Q: What does r2SCAN meta-GGA give for monoclinic Fe3IrSb8 in P2/m, #10?
A: The density ρ is 8.48 g/cm^3, the decomposition energy (negative if stable) is 100 meV atom⁻¹, the cohesion energy is 3.49 eV per atom and the density of states at the Fermi level is 0.27 per eV per atom.

Task: estimate the HSE06 hybrid DFT result for Sr2YTaO6 in P21/c.
Answer: calculated band gap 5.52 eV
As measured, Sr2YTaO6 (P21/c) has a band gap of 4.7 eV (powder, diffuse reflectance).

Q: What does DFT (PBE) give for orthorhombic MgFeGe in Pnma, #62?
A: The cell volume per atom is 15.7 Å^3/atom.

Task: estimate the r2SCAN meta-GGA result for monoclinic Li4Sr3Ti2N6 in C2/m, #12.
Answer: calculated band gap 1.96 eV

Q: What does DFT (PBE) give for orthorhombic Ba2PN3 in Cmcm, #63?
A: The cell volume per atom is 17.5 Å^3/atom.

Q: What does r2SCAN+rVV10 give for tetragonal Cu2PdCl4 in P4/mcc, #124?
A: The cell volume per atom is 20.6 Å^3/atom.

Q: What does r2SCAN meta-GGA give for rhombohedral Li5ScS4 in R3m, #160?
A: The ΔEf is -1.66 eV per atom.

Q: What does r2SCAN+rVV10 give for cubic ZnSc2Se4 in Fd-3m, #227?
A: The density ρ is 4.76 g/cm^3 and the cohesion energy is 4.62 eV per atom.

Task: estimate the HSE06 hybrid DFT result for rhombohedral Dy3ScS6 in R3, #146 (remark: 4f levels left out).
Answer: calculated band gap 3.11 eV

Task: estimate the r2SCAN meta-GGA result for monoclinic Li2CoTiO4 in C2, #5.
Answer: ΔEf -2.39 eV per atom

Task: estimate the r2SCAN meta-GGA result for orthorhombic BaZrO3 in Pnma, #62.
Answer: calculated band gap 3.65 eV
Measurements on BaZrO3 (cubic perovskite, Pm-3m) find a band gap of 5.3 eV.

Q: What does DFT (PBE) give for Na4EuTe3 in I4/mcm?
A: The cell volume per atom is 31.9 Å^3/atom.

Task: estimate the HSE06 hybrid DFT result for monoclinic Ca2YCuS4 in C2/m, #12.
Answer: calculated direct band gap 2.27 eV

Q: What does HSE06 hybrid DFT give for Y3GaO6 in Cmc21?
A: The magnetic moment is 0.00 μ_B/atom.

Task: estimate the r2SCAN+rVV10 result for orthorhombic Mn3CoSi in Cmcm, #63.
Answer: cell volume per atom 12.2 Å^3/atom

Task: estimate the HSE06 hybrid DFT result for monoclinic Ba2BeBiN in P21/m, #11.
Answer: calculated direct band gap 1.44 eV

Task: estimate the r2SCAN meta-GGA result for monoclinic Ba3Fe2O8 in C2, #5.
Answer: ΔEf -2.21 eV per atom

Q: What does r2SCAN meta-GGA give for ScP in F-43m?
A: The density ρ is 2.43 g/cm^3 and the cohesion energy is 4.86 eV per atom.
Experimentally, ScP (Fm-3m) has a density of 3.28 g/cm³ (X-ray) and a cohesive energy of 1062 kJ/mol, or 5.503 eV per atom (heats of formation).

Q: What does r2SCAN+U+rVV10 give for orthorhombic FeOsCl8 in Cmcm, #63?
A: The density ρ is 3.43 g/cm^3 and the decomposition energy (negative if stable) is 45 meV atom⁻¹.

Q: What does HSE06 hybrid DFT give for cubic Cu6TiWS8 in F-43m, #216?
A: The calculated band gap is 2.11 eV.

Q: What does r2SCAN meta-GGA give for orthorhombic Sr2MnPdSi in Cmcm, #63?
A: The largest local moment is 3.84 Bohr magnetons, the magnetization is 0.00 T, the magnitude of the spin polarisation P at the Fermi energy is 0.0 % and the energy change from FM to the most stable non-FM ordering is -228 meV per magnetic atom.

Task: estimate the r2SCAN+rVV10 result for tetragonal PdAl2S4 in I4/m, #87.
Answer: ΔEf -0.97 eV per atom

Q: What does DFT (PBEsol) give for KO3 in I4/mcm?
A: The largest local moment is 0.27 Bohr magnetons, the magnetization is 0.00 T and the energy change from FM to the most stable non-FM ordering is -3 meV per magnetic atom.

Task: estimate the r2SCAN+rVV10 result for monoclinic Te2S7 in C2, #5 (remark: the crystal is unstable).
Answer: energy released on O2 uptake 3.77 eV per molecule